Simulation summary

formula & symmetry & case & theory & result & experimental value \\
\hline
ordered Zn0.5Hg0.5O & C2/c & - & DD-PBE0 & calculated smallest valence-to-conduction band gap at the same k-point 2.279 eV & - \\
dimanganese arsenide & P4/nmm & - & PBEsol & average volume per atom 13.0 Å3/atom & volume 14.86 Å³/atom (diffraction) \\
Cu5Al & P-62m & - & r2SCAN+SOC & density of states N(E) averaged over approximately E_F ± 0.2 eV 0.278 states/eV per atom & - \\
ordered Ta0.5Nb0.5SiC2 & P3m1 & (10-10) in-plane biaxial strain of -4.5% & PBEsol & ΔE vs. the undeformed cell 69.93 meV/atom; average in-plane stress (tensile positive) -21.43 GPa & - \\